First-principles data

At the DFT (PBEsol) level, orthorhombic Mg2ZnGa2 [Fdd2] shows a net moment of 0.00 μB/atom. According to DFT (PBE), Sc3ReC4 [Immm] (wavelength: 633, thickness: 10) has a least plasma energy over polarisations of 1.76 eV, a reflectance at 633 nm of 41 %, a plasmonic quality −ε1/ε2 at 633 nm of 0.00, a lightness L* of 73, a redness a* of -4 and a yellowness b* of -5. According to r2SCAN meta-GGA, CrSi2-type TaGe2 has a volume of 16.0 Å³/atom. In experiments on it, the volume is 15.79 Å³/atom (diffraction). According to r2SCAN meta-GGA, BaMn2Ge2O7 [Cmcm] has a largest atomic moment of 3.99 μB, a magnetisation of 0.00 T and a lead of parallel spins over the best other order of -53 meV per magnetic atom. At the HSE06 hybrid DFT level, tetragonal Cs2AgCuI4 [P-4m2] shows a calculated least direct gap of 3.30 eV. According to r²SCAN+rVV10, monoclinic Cu2ZnI2Cl4 [P2] has a density of 3.46 g/cm³, an energy above competing phases of 182 meV/atom and a cohesive energy of 2.63 eV/atom. According to linear response in PBEsol, tetragonal LiPbSn2 [P4/mmm] has an electron-phonon coupling λ of 0.82. According to r²SCAN+rVV10, orthorhombic Nb10O23I4 [Cmm2] has a volume of 16.3 Å³/atom. According to r²SCAN's bands fitted to HSE06's (with spin-orbit coupling), tetragonal ZnBe3Se4 [I-42m] (temperature: 300, bands: hse06, carriers: holes, doping: 19) has a band gap of the bands used, in HSE06 with spin-orbit coupling of 3.39 eV. At the HSE06 hybrid DFT level, monoclinic Hg2BOF3 [Cm] shows a calculated band gap of 3.47 eV. At the r2SCAN meta-GGA level, SrGeH [Cmcm] shows a phonon-limited resistivity at 300 K of 45.3 μΩ cm. According to r2SCAN meta-GGA, cubic SrMoO3 [Pm-3m] has a ratio of the second-greatest to the greatest of the three principal plasma energies of 0.38 and a redness a* less yellowness b* of -65.